Calculated properties

r2SCAN0 predicts that U$_3$Si in I4/mcm has a V/N of 23 Å3/atom. Measurements on it find a volume of 19.77 Å³/atom (diffraction).
r2SCANh gives V$_4$KO$_{10}$ in Cmcm a V/N of 13 Å3/atom. Measurements on it find a volume of 13.26 Å³/atom (diffraction).
rVV10 predicts that CrC$_6$O$_6$ in Pnma has a V/N of 15 Å3/atom. Experiment gives it a volume of 14.88 Å³/atom (11 K, diffraction).
DFT (r2SCAN) predicts that CuSO4 in Pnma has a V/N of 11 Å3/atom. Experiment gives it a volume of 11.36 Å³/atom (diffraction).
hybrid DFT (HSE06) predicts that hexagonal SnPt has a V/N of 20 Å3/atom. Measurements on it find a volume of 19.81 Å³/atom (diffraction).
LAK predicts that CdCl2-type CoCl$_2$ has a V/N of 22 Å3/atom. In experiments on it, the volume is 21.09 Å³/atom (diffraction).
optB86b-vdW gives Ga2SnGeS6 in Fdd2 a V/N of 24 Å3/atom. In the lab, it shows a volume of 23.79 Å³/atom (298 K, diffraction).
r2SCAN+D3 gives Bi2MoO6 in P21/c (remark: D3 may have made this false) a V/N of 15 Å3/atom. Experimentally, Bi2MoO6 (Pca21) has a volume of 13.62 Å³/atom (diffraction).
B3LYP predicts that Li2GeO3 in Cmc21 has a V/N of 11 Å3/atom. When Li2GeO3 (Cmc21) is measured, the volume is 10.66 Å³/atom (diffraction).
hybrid DFT (HSE06) predicts that B2 AuY in Pm$\bar{3}$m has a V/N of 23 Å3/atom. Experimentally, it has a volume of 22.54 Å³/atom (diffraction).
BLYP gives rock-salt KCl in Fm-3m a V/N of 34 Å3/atom. In experiments on KCl (Fm-3m), the volume is 31.08 Å³/atom (298 K, diffraction).
optB88-vdW gives BeTe in F$\bar{4}$3m a V/N of 23 Å3/atom.